First-principles data

Compound  Space group  System  Functional  Mean atomic volume [Å³ per atom]  observed
ZrIn3  I4/mmm  -  DFT-r2SCAN  22  -
(Co0.75Cu0.25)2MnSn  Fm-3m  disordered solid solution  DFT-r2SCAN  14  -
ZnGe(As0.893P0.107)2  I-42d  disordered solid solution  DFT-r2SCAN  22  -
Y8C3N  R-3m  -  r2SCAN+rVV10  22  -
Ni0.733Fe0.267Al  Pm-3m  disordered solid solution  DFT-r2SCAN  12  -
CaV0.75Fe0.25O3  Pnma  disordered solid solution  r2SCAN+U  11  -
Pu2TeCl2  R-3m  -  r2SCAN+rVV10  30  -
Mg0.938Mn0.062Te  P63mc  disordered solid solution  r2SCAN+rVV10  33  -
ordered ZnGeAs0.5P1.5  C2  -  DFT-r2SCAN  21  -
Ag2BeGeS4  I-4  -  DFT-r2SCAN  20  -
In1.75Ga5.25Te10  R32  random alloy  r2SCAN+rVV10  33  -
B3 magnesium sulfide  -  -  DFT-r2SCAN  23  MgS (Fm-3m): volume 17.61 Å³/atom (diffraction)
Hf0.743Zr0.257S2  P-3m1  disordered solid solution  r2SCAN+rVV10  22  -
Al0.25Sc0.75F3  R-3c  disordered solid solution  DFT-r2SCAN  14  -
AgGaSeS  I212121  -  DFT-r2SCAN  23  -
MgGa4O7  C2/c  -  DFT-r2SCAN  12  -